DFT results

Calculations on Zn2LaSi2 (P4/mmm) with GGA-PBEsol yield a mean atomic volume of 18.2 Å3/atom.
With GGA-PBEsol, we obtain for BaAgO2 (P4/mmm) a formation energy per atom of -1.51 eV/atom.
Calculations on K2MgH3F (Immm) (4.5 GPa) with GGA-PBEsol yield a lowest zone-center optical phonon frequency (negative if imaginary) of 123.5 1/cm, an average high-frequency dielectric constant of 2.934 and a n_avg (long-wavelength limit, mean over directions) of 1.713.
Experiment gives unstrained SiC (R3m) a volume of 10.36 Å³/atom (diffraction). Calculations on SiC (P3m1) (uniaxial strain ε = +3% along [11-20]) with r²SCAN yield a mean atomic volume of 10.6 Å3/atom.
Calculations on Lu4SnC2P (P-6m2) with GGA-PBEsol yield a lowest zone-center optical phonon frequency (negative if imaginary) of 49.65 1/cm.
Calculations on W4NbC5 (Amm2) with PET-OMAD-S (machine-learned potential) yield a modulus of rigidity (Hill average) of 224.8 GPa, a Hill Young's modulus EH of 553.2 GPa, an isotropic Poisson ratio (VRH) of 0.230, a polycrystalline longitudinal sound velocity of 6.756 km s⁻¹, a transverse wave speed cT in a polycrystalline solid of 3.998 km s⁻¹ and a ΘD (elastic) of 602.3 K.
With SCAN+rVV10, we obtain for Mg3ZnSeTe3 (R3m) (remark: doubtful: it includes the strain energy of another functional's geometry) a formation energy per atom of -0.93 eV/atom.
With r²SCAN, we obtain for In3NAs2 (P3m1) (-2% isotropic strain within the (10-10) plane) a lowest zone-center optical phonon frequency (negative if imaginary) of 32.91 1/cm.
When unstrained Cu2ZnGeSe4 (I-42m) is measured, the volume is 21.73 Å³/atom (diffraction). Calculations on stannite Cu2ZnGeSe4 (I-42m) (-1% biaxial strain in the (001) plane) with r²SCAN yield a mean atomic volume of 21.6 Å3/atom.
Calculations on ScSbS (P4/nmm) with r²SCAN yield a formation energy per atom of -1.39 eV/atom.
With BEEF-vdW, we obtain for In5Al3As8 (Cm) a mean atomic volume of 27.5 Å3/atom.
Calculations on BaN2 (C2/c) (lattice parameters set to RaN2 values) with GGA-PBEsol yield a lowest zone-center optical phonon frequency (negative if imaginary) of 71.81 1/cm.
With GGA-PBEsol, we obtain for RbK2LaBr6 (R3) (lattice parameters set to RbK2LaI6 values) a lowest zone-center optical phonon frequency (negative if imaginary) of 16.39 1/cm, an average high-frequency dielectric constant of 2.415, a n_avg (long-wavelength limit, mean over directions) of 1.554 and a signed birefringence (nε − nω) of -0.007.
In the lab, MgGeO3 (R-3) shows a volume of 9.67 Å³/atom (diffraction). With MACE-MPA-0+D3(BJ) (machine-learned potential), we obtain for MgGeO3 ilmenite a mean atomic volume of 9.9 Å3/atom.
With HSE, we obtain for Hf3NiIr2Cu3Al3 (Imm2) a calculated band gap of 0.00 eV.
Calculations on CsLiOsO4 (I-4) with r²SCAN (remark: doubtful) yield an εs of 5.2.